| Crystal | Space group | System | Theory | Remark | Result | measured |
|---|---|---|---|---|---|---|
| Co3GaMg2 | R-3m, No. 166 | +1% biaxial strain in the (0001) plane | r2SCAN | - | lattice constant a 4.945 Å; lattice constant c 12.02 Å; density 5.776 g/cm³; mean distance to the nearest neighbour 2.596 Å; shortest distance from Ga to its first shell of neighbours 2.460 Å; longest distance from Ga to its first shell of neighbours 2.460 Å | - |
| Rb2TeBrCl5 | Cm | - | r2SCAN | - | volume 31.5 Å³ per atom | - |
| Cs2O6SnTe | R3, No. 146 | - | SevenNet-l3i5 (machine-learned potential) | - | formation energy -1.47 eV per atom | - |
| stannite copper zinc germanium sulfide | - | +1.6% uniaxial strain along [001] | MACE-MPA-0+D3(BJ) (machine-learned potential) | without LO-TO splitting | highest zone-center phonon frequency 354 cm⁻¹ | - |
| AlGa3NP3 | Pmm2, No. 25 | - | HSEsol | - | lowest optical phonon at the zone centre (negative if imaginary) 98.43 cm⁻¹ | - |
| B2 FeV | - | - | PBEsol | - | volume 11.4 Å³ per atom | volume = 12.32 Å³/atom (diffraction) |
| AlTi2 | P63/mmc, No. 194 | - | r2SCAN | - | volume 16.5 Å³ per atom | - |
| Bi2GeSe4 | R-3m, No. 166 | at 0.5 GPa | LDA | - | lowest optical phonon at the zone centre (negative if imaginary) 37.33 cm⁻¹ | - |
| Ge2MgPtY | I-4m2, No. 119 | - | HSE06 | - | elastic constant C33 194.5 GPa; elastic constant C44 67.36 GPa; Poisson's ratio (Hill average) 0.270; longitudinal speed of sound in a polycrystal 4.755 km/s; transverse speed of sound in a polycrystal 2.668 km/s; elastic Debye temperature 333.6 K | - |
| behierite (BO4Ta) | - | - | DSH | - | calculated band gap 5.97 eV | - |
| SrO2 (strontium peroxide) | Cmcm, No. 63 | +1% biaxial strain in the (001) plane | OFR2 | - | calculated smallest direct gap 2.763 eV | - |
| Hg4SSe2Te | Pmm2, No. 25 | - | PBEsol | - | bulk modulus 50 GPa | - |
| Pb2S5Sn2Zn | R-3m, No. 166 | - | r2SCAN | - | density 6.184 g/cm³; mean distance to the nearest neighbour 2.838 Å; lattice constant a 4.046 Å; lattice constant c 49.86 Å; mean distance from the Zn site to its 6 nearest neighbours 2.673 Å | - |
| GeLaPtY | Amm2, No. 38 | - | PET-MAD-S 1.6 (machine-learned potential) | - | lowest optical phonon at the zone centre (negative if imaginary) 59.10 cm⁻¹ | - |
| NbZr2C | Cmcm | - | HSEsol | - | lowest optical phonon at the zone centre (negative if imaginary) 82.98 cm⁻¹ | - |
| CaNa2S2 | P-3m1, No. 164 | - | rev-vdW-DF2 | - | hole mass (harmonic mean over directions) 1.399 m_e; shear modulus (Hill average) 23.97 GPa; Young's modulus (Hill average) 60.05 GPa; elastic constant C11 72.87 GPa; elastic constant C12 28.71 GPa | - |
| Cd2MgS5Zn2 | Imm2, No. 44 | -1% biaxial strain in the (001) plane | HSE06 | - | calculated band gap 2.75 eV | - |
| NbPd2Sn | Fm-3m, No. 225 | - | WC | - | formation energy -0.33 eV per atom | - |
| CrHf2N | R-3m, No. 166 | - | PBEsol | - | lowest optical phonon at the zone centre (negative if imaginary) 96.70 cm⁻¹ | - |
| CaSi4Sr | P-3m1, No. 164 | - | r²SCAN-L | - | formation energy -0.38 eV per atom | - |
| HgLi2Se2SiTe2 | Fmm2, No. 42 | - | HSE06 | - | longest distance from Hg to its first shell of neighbours 2.820 Å | - |
| HfMoSe2Te2 | P-6m2, No. 187 | - | EV93 | - | density of states within about 0.2 eV of the Fermi level 0.377 states/eV per atom | - |
| Mg3SnTe4 | P4/mmm, No. 123 | - | HSE12s | - | lowest optical phonon at the zone centre (negative if imaginary) 40.14 cm⁻¹ | - |
| Si2Y3 | P4/mbm, No. 127 | on the lattice of Sc3Si2 | LDA | - | density of states within about 0.2 eV of the Fermi level 0.837 states/eV per atom | - |
| CuTe2Y | P-3m1, No. 164 | - | WC | - | formation energy -0.83 eV per atom | - |
| SSc3Se | P2/m, No. 10 | on the lattice of In3SeS | SevenNet-0 (machine-learned potential) | - | lowest optical phonon at the zone centre (negative if imaginary) 52.80 cm⁻¹ | - |
| AgKO4Zn3 | Cm, No. 8 | +2.4% biaxial strain in the (010) plane, other dimensions held | DD-r²SCANH | - | calculated smallest direct gap 2.279 eV | - |
| ilmenite-type zinc metatitanate | - | +2.4% biaxial strain in the (0001) plane, other dimensions held | rigid-ion Morse (force field) | - | energy relative to the unstrained cell 16.07 meV/atom; mean in-plane stress, positive in tension 9.794 GPa | - |
| ReFePd | P3m1 | on the lattice of ReFeNi | HLE17 | - | calculated band gap 0.00 eV | - |
| CoGaLa2Sb | P4/mmm, No. 123 | - | HSE06 | - | calculated band gap 0.00 eV | - |
| As2BaFe4P2Sr | Amm2, No. 38 | - | r²SCAN-L | - | density of states within about 0.4 eV of the Fermi level 0.723 states/eV per atom; energy of mixing from SrFe2PAs and BaFe2PAs in the I4mm structure 9.385 meV/atom | - |
| Li2TlI3 | P-4m2 | at 1 GPa | HSE06 | - | calculated band gap 3.58 eV | - |